CaF6Mn in Fm-3m
functional: hybrid DFT (HSE06)
theoretical largest spacing between adjacent energy levels near the Fermi level: 5.390 eV
theoretical gap between the highest occupied and lowest unoccupied levels: 5.390 eV
largest on-site spin moment: 2.861 Bohr magnetons

2H-GaP, Ga-site vanadium, site fraction 1/18
functional: hybrid DFT (HSE06)
theoretical largest spacing between adjacent energy levels near the Fermi level: 1.825 eV
theoretical gap between the highest occupied and lowest unoccupied levels: 1.825 eV
cell spin magnetic moment: 2 Bohr magnetons
largest on-site spin moment: 1.869 Bohr magnetons
observed: GaP (P63mc): band gap = 2.19 eV (nanostructure, film, 10 K, photoluminescence excitation)

layered perovskite F4K2Zn, neutral O at an interstitial site, supercell size: 35 atoms
functional: r²SCANh
theoretical largest spacing between adjacent energy levels near the Fermi level: 5.303 eV
theoretical gap between the highest occupied and lowest unoccupied levels: 5.303 eV

RbCu2Br3 in Cmcm, neutral Br vacancy (5-fold site), 24-atom cell
functional: r²SCANh
remark: doubtful
theoretical largest spacing between adjacent energy levels near the Fermi level: 1.083 eV